Compound & Symmetry & System & Method & Remark & Result & lab value \\
\hline
chalcopyrite MgSnSb$_2$ & - & - & a photovoltaic cell's simulation (drift-diffusion, with HSE06's gap and AMSET on r²SCAN's bands) & - & PCE under a 520 nm laser 17.6 %; fill factor under 520 nm laser illumination 75 %; short-circuit current per unit incident power under 520 nm laser illumination 416 mA/W; open-circuit voltage (V$_{OC}$) at a laser wavelength of 520 nm 0.56 V & - \\
SrHo$_2$Te$_4$ & P2/m & - & r²SCAN+rVV10 & 4f levels left out & theoretical E$_{gap}$ 0.93 eV & - \\
IrIBr$_2$ & C2/m & spin polarisation off & r²SCAN+rVV10 & - & E$_{form}$ -0.31 eV per atom & - \\
Ni4Pd3Cu & P4/mmm & - & DFT-r2SCAN & - & ρ 10.32 g/cm³; E$_{coh}$ per atom 4.35 eV per atom; DOS at E$_F$ 0.718 per eV per atom & - \\
Zn$_3$RuO$_5$ & Pmma & - & r²SCAN+U & - & E$_{form}$ -1.46 eV per atom & - \\
quartz-type boron phosphate & P3$_1$21 & - & DFT-HSE06 & - & elastic modulus E at the HSE06 level 199 GPa; modulus of rigidity from HSE06 89 GPa; bulk modulus K at the HSE06 level 89 GPa; specific Young's modulus 66.2 GPa cm³/g & BPO4 (I-4): bulk modulus 56 GPa (powder, high-pressure X-ray diffraction) \\
ZrCoNi$_2$P & Pmm2 & - & r²SCAN+rVV10 & - & decomposition energy (negative if stable) 36 meV atom⁻¹; E$_{coh}$ per atom 5.61 eV per atom; DOS at E$_F$ 0.73 per eV per atom & - \\
BaCr$_2$O$_4$ & Fd$\bar{3}$m & - & DFT-r2SCAN & - & E$_{form}$ -2.43 eV per atom & - \\
Ba$_2$Nb$_5$O$_9$ & P4/mmm & - & r²SCAN+DMFT at 600 K & - & magnetic-ion character at the poorer band edge in DMFT, set to 0 if gapless or if a wide band determines the gap 0.00 % & - \\
Mn2Ti3N5 & P4/nmm & - & DFT-r2SCAN & - & ρ 5.48 g/cm³; decomposition energy (negative if stable) 28 meV atom⁻¹; E$_{coh}$ per atom 5.82 eV per atom; DOS at E$_F$ 0.34 per eV per atom & - \\
hollandite-type KRu$_4$O$_8$ & - & - & DFT-r2SCAN & - & magnetization M 0.00 μ_B/atom & - \\
HfNi$_4$As$_4$ & I4/mmm & - & r²SCAN+rVV10 & - & ρ 8.30 g/cm³; decomposition energy (negative if stable) 311 meV atom⁻¹; E$_{coh}$ per atom 4.50 eV per atom; DOS at E$_F$ 0.62 per eV per atom & - \\